Simulation summary

Q: What does DFT-PBEsol give for Ga$_2$AlAs$_3$ (space group C222)?
A: The bulk modulus B$_0$ is 70 GPa.

Q: What does DFT-PBEsol give for SC16 gallium arsenide (remark: without LO-TO splitting)?
A: The highest Γ-point phonon frequency is 248 1/cm.
In experiments on GaAs (F-43m), the highest zone-centre phonon is 268.2 cm⁻¹ (far-infrared ellipsometry).

Q: What does DFT-r2SCAN give for MgLi2SiTe4 (space group I-42m) (-2% uniaxial strain along [100])?
A: The theoretical energy gap is 1.79 eV.

Task: estimate the PET-OMat-S+D3(BJ) (machine-learned potential) result for LiYCl4 (space group C2/m).
Answer: mean atomic volume 24.6 A^3/atom

Q: What does DFT-PBEsol give for Cd$_3$ZnS$_2$Se$_2$ (space group P3m1)?
A: The frequency of the lowest Γ-point optical mode (negative values denote imaginary frequencies) is 32.09 1/cm, the lattice thermal conductivity (κ$_{xx}$ + κ$_{yy}$ + κ$_{zz}$)/3 at room temperature is 6.713 W/(m K), the lattice thermal conductivity κ$_⊥$ (normal to c) at room temperature is 7.044 W/(m K), the κ$_L$,c(300 K) is 6.052 W/(m K) and the isotropic average of the lattice thermal conductivity tensor at room temperature in the absence of isotopic disorder is 6.904 W/(m K).

Q: What does MACE-MPA-0 (machine-learned potential) give for Ca$_2$PtGaO$_6$ (space group R-3) (P = 8 GPa)?
A: The mean atomic volume is 11.2 A^3/atom.

Task: estimate the DFT-r2SCAN result for LuMgNO (space group P4/mmm) (+3% (110) biaxial strain) (remark: without LO-TO splitting).
Answer: highest Γ-point phonon frequency 487 1/cm

Q: What does PET-OMat-S (machine-learned potential) give for ScRhPtIn (space group I-4m2) (remark: without LO-TO splitting)?
A: The highest Γ-point phonon frequency is 245 1/cm.

Q: What does PET-MAD-S 1.6 (machine-learned potential) give for CdHgZn$_4$S$_2$Te$_4$ (space group C222)?
A: The polycrystalline shear modulus in the Voigt-Reuss-Hill approximation is 21.42 GPa, the Hill Young's modulus E$_H$ is 56.38 GPa, the maximum phonon frequency at Γ (simulation cell) is 256.5 1/cm, the enthalpy of mixing ΔH$_{mix}$ from the I-4m2 end members CdZn$_2$STe$_2$ and HgZn$_2$STe$_2$ is 0.105 meV/atom, the Poisson's ratio (Voigt–Reuss–Hill average) is 0.316 and the longitudinal wave speed c$_L$ in a polycrystal is 3.697 km s⁻¹.

Q: What does MACE-MPA-0+D3(BJ) (machine-learned potential) give for K$_2$SiGeH$_6$ (space group Pm)?
A: The ΔE$_f$ is -0.22 eV atom⁻¹.

Task: estimate the MS2 result for Zr$_4$GaSi (space group I422).
Answer: density of electronic states g(E) within roughly 0.2 eV on either side of the Fermi level 0.749 states/eV per atom

Task: estimate the DFT-HSE06 result for HgZnS$_2$ (space group Cm).
Answer: theoretical minimum direct energy gap 1.526 eV

Task: estimate the DFT-PBEsol result for KNa$_2$AsO$_4$ (space group I-42m) (remark: without LO-TO splitting).
Answer: highest Γ-point phonon frequency 775 1/cm

Task: estimate the DFT-r2SCAN result for TlCu3Se2 (space group C2/m).
Answer: mean atomic volume 19.7 A^3/atom

Q: What does DFT-r2SCAN give for CaHgO2 (space group P63/mmc)?
A: The mean atomic volume is 17.2 A^3/atom.

Task: estimate the DFT-r2SCAN result for HfTiNbN$_3$ (space group I4mm) (P = 4.5 GPa).
Answer: density of electronic states g(E) within roughly 0.2 eV on either side of the Fermi level 0.314 states/eV per atom

Q: What does DFT-r2SCAN give for Hg$_7$Se$_5$Te$_2$ (space group R3m)?
A: The theoretical energy gap is 0.00 eV.

Task: estimate the DFT-r2SCAN result for MgCdZnWO$_6$ (space group R3).
Answer: ΔE$_f$ -2.12 eV atom⁻¹

Q: What does DFT-PBEsol give for L12 VPd$_3$ (uniaxial [111] strain of +2.25%, laterally clamped) (remark: not the ground state; without LO-TO splitting)?
A: The highest Γ-point phonon frequency is 222 1/cm.

Task: estimate the DFT-r2SCAN result for Na$_2$HgBr$_2$Cl$_2$ (space group Cmmm).
Answer: mean atomic volume 26.9 A^3/atom

Task: estimate the PET-OMAD-S (machine-learned potential) result for ZrTiN$_2$ (space group Pmmn).
Answer: polycrystalline shear modulus in the Voigt-Reuss-Hill approximation 136.4 GPa, Hill Young's modulus E$_H$ 345.7 GPa, Poisson's ratio (Voigt–Reuss–Hill average) 0.267, longitudinal wave speed c$_L$ in a polycrystal 8.093 km s⁻¹, transverse sound velocity v$_t$ of the polycrystalline aggregate 4.562 km s⁻¹ and Debye temperature derived from elastic moduli 688.2 K

Q: What does DFT-r2SCAN give for Pb3MgS4 (space group R-3m)?
A: The mean atomic volume is 24.4 A^3/atom.

Task: estimate the DFT-HSE06 result for ScPdF$_6$ (space group P-1).
Answer: mean atomic volume 14.9 A^3/atom

Task: estimate the DFT-HSE06 result for half-Heusler LuPtBi (remark: doubtful: it includes the strain energy of another functional's geometry).
Answer: ΔE$_f$ -1.20 eV atom⁻¹

Q: What does HISS give for Al$_5$Sb$_2$As$_3$ (space group Cm)?
A: The theoretical minimum direct energy gap is 2.131 eV.

Task: estimate the PBEsol+DMFT result for Fe$_2$CoGe (space group P4/mmm).
Answer: largest lasting magnetic moment of any d shell in the paramagnetic regime 1.955 μ_B and maximum instantaneous local moment of a d shell 2.402 μ_B

Task: estimate the DFT (LDA) result for Cu2GeCl6 (space group R-3).
Answer: conduction-band effective mass 0.38 m0

Q: What does B1WC give for Ba$_2$ZnSeO$_6$ (space group Fm-3m) (+1.2% (001) biaxial strain)?
A: The theoretical energy gap is 1.19 eV.

Q: What does PET-MAD-S 1.6 (machine-learned potential) give for potassium hexafluorotantalate (space group Fm-3m)?
A: The frequency of the lowest Γ-point optical mode (negative values denote imaginary frequencies) is 21.21 1/cm.

Task: estimate the DFT-HSE06 result for indium niobate (space group I-4m2).
Answer: mean atomic volume 13.8 A^3/atom
As measured, InNbO4 (P2/c) has a volume of 11.96 Å³/atom (diffraction).

Q: What does MS-PBEl give for calcium fluoride (space group Pnma)?
A: The mean atomic volume is 13.1 A^3/atom.
When CaF2 (Fm-3m) is measured, the volume is 13.50 Å³/atom (100 K, diffraction).

Task: estimate the AM05 result for KMgBiBr6 (space group P312).
Answer: ΔE$_f$ -1.47 eV atom⁻¹